DFT results

Compound  Space group  System  Theory  Remark  Result  experimental value
InGaAl₃N₅ (indium gallium aluminum nitride)  Cm, monoclinic  Si(Al) center (site 2 of 3), on 1 of 9 sublattice sites  HSE06 hybrid DFT  -  computed widest gap in the density of states around E_F 2.818 eV; computed occupied-unoccupied gap 0.000 eV  -
K₂AlH₅ (potassium aluminum hydride)  P4/mmm, tetragonal  Pb(Al) center, on 1 of 4 sublattice sites  HSE06 hybrid DFT  -  computed widest gap in the density of states around E_F 0.728 eV; computed occupied-unoccupied gap 0.212 eV; total spin magnetic moment of the cell 1 μ_B; maximum spin magnetic moment on a single atom 0.124 μ_B  -
B₂CaGeO₆  R3̄, rhombohedral  Cr(Ge) center, on 1 of 4 sublattice sites  optB86b-vdW  doubtful  computed widest gap in the density of states around E_F 1.118 eV  -
C₂SiTi  R3m, rhombohedral  vanadium incorporated on the Ti sublattice (site 2 of 2), on 1 of 8 sublattice sites  HSE06 hybrid DFT  -  computed widest gap in the density of states around E_F 1.236 eV; computed occupied-unoccupied gap 0.000 eV; total spin magnetic moment of the cell 1 μ_B; maximum spin magnetic moment on a single atom 0.080 μ_B  -
stillwellite-type AsBBaO₅  -  -  DSH  -  computed widest gap in the density of states around E_F 8.187 eV; computed occupied-unoccupied gap 8.187 eV  -
chalcopyrite AgAlSe₂  -  Rh(Al) center, on 1 of 8 sublattice sites  DD-RSH-CAM  doubtful  computed widest gap in the density of states around E_F 1.185 eV  undoped AgAlSe2 (I-42d): band gap 2.55 eV
RbMnO₄ (rubidium manganese oxide)  Pnma, orthorhombic  Re(Mn) center, on 1 of 4 sublattice sites  HSE06 hybrid DFT  -  computed widest gap in the density of states around E_F 3.699 eV; computed occupied-unoccupied gap 3.699 eV  -
wurtzite GaP  -  -  mBJ  -  computed widest gap in the density of states around E_F 2.284 eV; computed occupied-unoccupied gap 2.284 eV  GaP (P63mc): band gap 2.19 eV (nanostructure, film, 10 K, photoluminescence excitation)
Mg₂ZrTiO₆ (magnesium zirconium titanium oxide)  P4mm, tetragonal  -  HSE06 hybrid DFT  -  computed widest gap in the density of states around E_F 4.656 eV; computed occupied-unoccupied gap 4.656 eV  -
chalcopyrite ZnSiAs2  I-42d  -  SCAN0  -  computed widest gap in the density of states around E_F 2.565 eV; computed occupied-unoccupied gap 2.565 eV  band gap 1.7 eV (chalcopyrite, 300 K, direct)
Ag₂HgSnSe₄ (silver mercury tin selenide)  Pmn2₁, orthorhombic  Te(Ag) center, on 1 of 8 sublattice sites  HSE06 hybrid DFT  -  computed widest gap in the density of states around E_F 0.683 eV; computed occupied-unoccupied gap 0.683 eV; total spin magnetic moment of the cell 1 μ_B; maximum spin magnetic moment on a single atom 0.487 μ_B  -
Br₄NbORb  C2, monoclinic  Ba(Rb) center, on 1 of 4 sublattice sites  HSE06+D3(BJ)  -  computed widest gap in the density of states around E_F 2.019 eV; computed occupied-unoccupied gap 0.000 eV; total spin magnetic moment of the cell 1 μ_B; maximum spin magnetic moment on a single atom 0.225 μ_B  -
ordered Ga₀.₇₅Al₀.₂₅N  I4̄2m, tetragonal  neutral Al(Ga) center (site 1 of 2), supercell size: 32 atoms  HSE06 hybrid DFT  -  computed widest gap in the density of states around E_F 3.734 eV; computed occupied-unoccupied gap 3.734 eV  Ga0.75Al0.25N (alloy, P63mc): band gap 3.95 eV (film, 106 nm, 300 K, spectroscopic ellipsometry)
Mo2SSe3  Pmm2  neutral S vacancy, 48-atom cell  HSE06 hybrid DFT  -  computed widest gap in the density of states around E_F 0.911 eV; computed occupied-unoccupied gap 0.911 eV  -
Ba₂ZnO₃ (barium zinc oxide)  C2/c, monoclinic  Cs(Ba) center (site 1 of 2), on 1 of 8 sublattice sites  r2SCAN meta-GGA  -  computed widest gap in the density of states around E_F 3.480 eV; computed occupied-unoccupied gap 0.000 eV  -
BaAl2S2Se2  Cccm  neutral Se vacancy, 42-atom cell  r2SCAN+rVV10  -  computed widest gap in the density of states around E_F 2.546 eV; computed occupied-unoccupied gap 2.546 eV  -
zircon O₄ScV  -  Sb(Sc) center, on 1 of 6 sublattice sites  BLYP  -  computed widest gap in the density of states around E_F 1.772 eV; computed occupied-unoccupied gap 1.772 eV  undoped O4ScV (I41/amd): optical gap 3.49 eV (77 K, lowest band of the luminescence excitation spectrum)
β-InSe  -  -  HSE06 hybrid DFT  -  computed widest gap in the density of states around E_F 1.261 eV; computed occupied-unoccupied gap 1.261 eV  band gap 1.34 eV (as the energy of the lowest free exciton, at 17 K, by optical absorption, on a single crystal)
Mn₄SnO₈ (manganese tin oxide)  C2/m, monoclinic  S(O) center (site 2 of 3), on 1 of 16 sublattice sites  PBE0  not the ground state  computed widest gap in the density of states around E_F 3.103 eV; computed occupied-unoccupied gap 3.103 eV; total spin magnetic moment of the cell 32 μ_B; maximum spin magnetic moment on a single atom 3.531 μ_B  -
NaCa₂TlI₆ (sodium calcium thallium iodide)  Amm2, orthorhombic  -  HSE03  -  computed widest gap in the density of states around E_F 4.127 eV; computed occupied-unoccupied gap 4.127 eV  -
Mg₂S₃SeZn₂  Pm, monoclinic  P(S) center (site 1 of 3), on 1 of 12 sublattice sites  DFT (PBEsol)  -  computed widest gap in the density of states around E_F 2.028 eV; computed occupied-unoccupied gap 0.000 eV  -
Al₆C₃N₂  R3̄m, rhombohedral  -  B3LYP  doubtful  computed widest gap in the density of states around E_F 1.042 eV  -
Cs₂CaMnF₆ (cesium calcium manganese fluoride)  Fm3̄m, cubic  Cl(F) center, on 1 of 18 sublattice sites  HSE06 hybrid DFT  -  computed widest gap in the density of states around E_F 5.803 eV; computed occupied-unoccupied gap 5.803 eV; total spin magnetic moment of the cell 15 μ_B; maximum spin magnetic moment on a single atom 4.510 μ_B  -
Ge₂N₄Si  R3m, rhombohedral  Ga(Si) center (4-fold site), on 1 of 4 sublattice sites  DFT (PBEsol)  -  computed widest gap in the density of states around E_F 2.197 eV; computed occupied-unoccupied gap 0.000 eV  -
LiCN4H2O  -  B substituting for C in a sheet, 1 in 4  HISS  -  computed widest gap in the density of states around E_F 2.869 eV; computed occupied-unoccupied gap 2.273 eV; total spin magnetic moment of the cell 1 μ_B; maximum spin magnetic moment on a single atom 0.097 μ_B  -
AgP₂ScSe₆  -  2D sheet  HISS  -  computed widest gap in the density of states around E_F 3.133 eV; computed occupied-unoccupied gap 3.133 eV  -
Sr2HgP2  Cmc21  -  DD-PBE0  -  computed widest gap in the density of states around E_F 0.958 eV; computed occupied-unoccupied gap 0.958 eV  -
Ga₃In₅Se₄Te₄  P3m1, trigonal  -  r2SCAN+D3(BJ)-ATM  -  computed widest gap in the density of states around E_F 0.344 eV; computed occupied-unoccupied gap 0.344 eV  -
AlAs₂In₂P  I4̄m2, tetragonal  -  DFT-LDA  -  computed widest gap in the density of states around E_F 0.394 eV; computed occupied-unoccupied gap 0.394 eV  -
SrSnO₃ (strontium tin oxide)  C222₁, orthorhombic  neutral V(O) center (site 3 of 4), supercell size: 40 atoms  DD-r2SCANH  -  computed widest gap in the density of states around E_F 2.628 eV; computed occupied-unoccupied gap 2.628 eV  undoped SrSnO3 (Pnma): band gap 4.1 eV
wolframite-type MgMoO₄  -  -  TASK  -  computed widest gap in the density of states around E_F 3.425 eV; computed occupied-unoccupied gap 3.425 eV  MgMoO4 (C2/m): band gap 4.97 eV (single crystal, optical absorption edge)
hexagonal GaInO₃  P6₃/mmc, hexagonal  -  r2SCAN0  -  computed widest gap in the density of states around E_F 4.633 eV; computed occupied-unoccupied gap 4.633 eV  GaInO3 (β-Ga2O3 type, C2/m): band gap 3.3 eV (approximate)